In experiments on ZnO (P63mc), the volume is 11.80 Å³/atom (diffraction). With rev-vdW-DF2, we obtain for ZnO (P4/mmm, No. 123) a volume of 14.4 A^3/atom.
With PBEsol, we obtain for LaCrTeO6 (P-31c, No. 163) (+1.5% [11-20] uniaxial strain) a volume of 13.3 A^3/atom.
With PBE, we obtain for MgZnI4 (I41/amd) a volume of 35.0 A^3/atom.
Calculations on ordered In0.5Al0.25Ga0.25Sb (P3m1, No. 156) with PET-OMAD-S (machine-learned potential) yield a volume of 31.6 A^3/atom.
Measurements on unstrained BaZrO3 (Pm-3m) find a volume of 14.73 Å³/atom (diffraction). With PET-OMAD-S (machine-learned potential), we obtain for cubic BaZrO3 (Pm-3m) (-1.6% biaxial strain in the (110) plane) a volume of 14.3 A^3/atom.
Experimentally, unstrained BaH2Cu3V2O10 (C2/m) has a volume of 11.64 Å³/atom (diffraction). With PBE, we obtain for BaH2Cu3V2O10 (C2/m) (+2% biaxial strain in the (010) plane) a volume of 12.2 A^3/atom.
Calculations on C14 W2Ni3Si (-1% [0001] uniaxial strain) with PBE yield a volume of 12.2 A^3/atom.
With PBE, we obtain for La2YLuO6 (P3m1, No. 156) a volume of 15.1 A^3/atom.